First-principles data

In₂Se₅ in C2 by rev-vdW-DF2 => magnetization M 0.0 μB/atom
TiV3W6Hg2 in P4/nmm by DFT (r2SCAN) => E_f -0.1 eV per atom
MgTlLiNaSbSe₄ in P6₃mc by G0W0 with spin-orbit coupling => computed band-gap energy 1.2 eV
PdMgBr₆ in P-31c by DFT (r2SCAN) => magnetization M 0.0 μB/atom
MoNbN₃ in Cmcm, (102) face by DFT-PBEsol => workfunction 3.9 eV
Re₂Cr₃Ba₃Rb₂O₂₀ in I-4 by DFT (r2SCAN) => computed band-gap energy 3.0 eV
C₃O₆BCl₃ in R3 by r2SCAN+rVV10 => self-trapping energy for holes 0.37 eV, position of the hole polaron level relative to the valence band edge 1.23 eV
Pt₅ScSi in P4/mmm by DFT (r2SCAN) => crystallographic density D_x 15.89 g/cm3, formation energy ΔE_cp relative to the most competing phases -26 meV per atom, energy of cohesion 6.32 eV per atom, electronic DOS g(E_F) 0.31 per eV per atom
La₂CsPS₂ in R-3m by G0W0 from r2SCAN => computed E_g^QP (G₀W₀) 1.25 eV
Sc3Zr5N8 in R-3m by r2SCAN+rVV10 => E_f -2.1 eV per atom
orthorhombic CaHfO3 in Pnma by a hybrid's calculation of manganese's light (HSE06 ΔSCF on r2SCAN+U's structure, scaled to measurement) => Mn²⁺ emission energy 2.02 eV
YKTe₂ in R-3m by r2SCAN+rVV10 => magnetization M 0.0 μB/atom
AlCo₃O₆ in R3 by DFT (r2SCAN) => E_f -1.8 eV per atom
GeS₂ in I-42d by hybrid DFT (HSE06) => computed band-gap energy 4.1 eV; vs measured: GeS2 (amorphous): optical gap 3.07 eV
Pb6Sc7Hf8N12 in C2/m by DFT (r2SCAN) => magnetization M 0.0 μB/atom
Ru₂Pb₂O₇ pyrochlore by DFT (r2SCAN) => E_f -1.2 eV per atom
SnZnSbP in Cc by r2SCAN+rVV10 => bulk elastic modulus 61 GPa
AlRu₂B₂ in Cmmm by DFT (r2SCAN) => elastic shear modulus 111 GPa, elastic modulus (E) 289 GPa
Fe3Zn in Fm-3m by OFR2 => crystallographic density D_x 8.27 g/cm3, electronic DOS g(E_F) 0.92 per eV per atom
PbTa2N2Cl6 in C2/m by r2SCAN+rVV10 => cell volume per atom 22 Å3/atom
ScPb₅KO₁₂ in Pnma by r2SCAN+rVV10 => bulk elastic modulus 92 GPa
WNbB in Fmmm, (311) face by DFT (r2SCAN) => surface energy σ 3.2 J/m2
Ni5Fe4Te4 in I4/m by DFT (r2SCAN) => maximum magnetic moment on an individual atom 3.08 μB, magnetisation μ_0M 0.00 T, magnitude of the spin polarisation of the Fermi-level density of states 0.00 %, energy advantage of parallel spin alignment over the best alternative arrangement -35 meV per magnetic atom
Ni7Al2O10 in P-1, ion: Cu, by: interstitial, directions: 1 by r2SCAN+U (on a learned potential's structures, which DFT didn't relax again where its forces were small, with any size correction from that potential's own relaxations) => lowest energy barrier for long-range migration of interstitial Cu 3.80 eV
Ba6Sr4V6O25 in P3 by DFT (r2SCAN) => crystallographic density D_x 4.44 g/cm3, formation energy ΔE_cp relative to the most competing phases 27 meV per atom, energy of cohesion 5.99 eV per atom
V2W2O11 in P-1, (001) surface by r2SCAN+rVV10 => electron affinity (semilocal DFT) 6.46 eV, E_vac − E_VBM (semilocal DFT) 8.42 eV
CuSO3F in C2/m by DFT (r2SCAN) => elastic shear modulus 6 GPa, elastic modulus (E) 16 GPa
Zn₇CuLi₂₄P₄ in P3m1 by DFT-PBEsol => elastic shear modulus 29 GPa, elastic modulus (E) 70 GPa
ordered IrTe₁.₅Se₁.₅ in P2₁ by r2SCAN+rVV10 => computed direct band gap 0.38 eV
Pd₂La in Pnma by DFT (r2SCAN) => crystallographic density D_x 9.07 g/cm3, formation energy ΔE_cp relative to the most competing phases 65 meV per atom, energy of cohesion 4.84 eV per atom, electronic DOS g(E_F) 0.42 per eV per atom
alpha-As₂Te₃ in C2/m by r2SCAN+rVV10 => computed band-gap energy 0.5 eV; vs measured: band gap 1.0 eV (298 K)
Cs2CuTaSe4 in P1 by r2SCAN+rVV10 => elastic shear modulus 8 GPa, elastic modulus (E) 21 GPa